Simulation summary

Task: estimate the HSE06 result for Cd2ZrN2 (P-3m1).
Answer: ΔE_f -0.56 eV/atom

Task: estimate the PET-OMat-S (machine-learned potential) result for zinc blende SZn.
Answer: cell volume per atom 20.2 Å3/atom
Measurements on SZn (F-43m) find a volume of 19.84 Å³/atom (diffraction).

Q: What does LDA (VWN) give for Mo₂Si₈TiW (P4/mmm, tetragonal)?
A: The calculated band gap E_g is 0.00 eV.

Q: What does r²SCAN give for rutile GeO₂ (P4₂/mnm, tetragonal) (under uniaxial strain of +0.8% in the [001] direction)?
A: The lattice constant a is 4.402 Å, the c is 2.901 Å, the ρ is 6.180 g/cm^3, the mean NN distance is 1.889 Å, the d_min(Ge–first shell) is 1.889 Å and the distance from Ge to its farthest first-shell neighbor is 1.904 Å.
Experiment gives unstrained GeO2 (rutile structure, P42/mnm) a density of 6.279 g/cm³ (298 K). Experiment gives unstrained GeO2 (rutile, P42/mnm) a = 4.395, c = 2.859 Å.

Q: What does BEEF-vdW give for Cu2SnGeP4 (I-4)?
A: The density of states N(E) averaged over approximately E_F ± 0.2 eV is 0.532 states/eV per atom.

Task: estimate the GGA-PBEsol result for NiAs-type BaO.
Answer: calculated band gap E_g 2.43 eV
In the lab, BaO (Fm-3m) shows a band gap of 3.8 eV.

Q: What does r²SCAN give for CoFe₂Ni₅ (P2/m, monoclinic)?
A: The density of states N(E) averaged over approximately E_F ± 0.4 eV is 0.662 states/eV per atom, the electron spin polarization in an energy window around E_F is -58.63 %, the frequency of the highest optical mode at Γ in the computed cell is 286.6 cm^-1, the largest on-site spin moment is 3.104 Bohr magnetons and the ΔH_mix relative to Co₃Ni₅ (P2/m) and Fe₃Ni₅ (P2/m) is -38.21 meV per atom.

Task: estimate the r²SCAN result for Ag₅AuTi₂ (Cmmm, orthorhombic).
Answer: ρ 10.15 g/cm^3, mean NN distance 2.876 Å, lattice constant a 5.766 Å, b 8.163 Å, c 5.786 Å and mean bond length at the Au site for 12-fold coordination 2.891 Å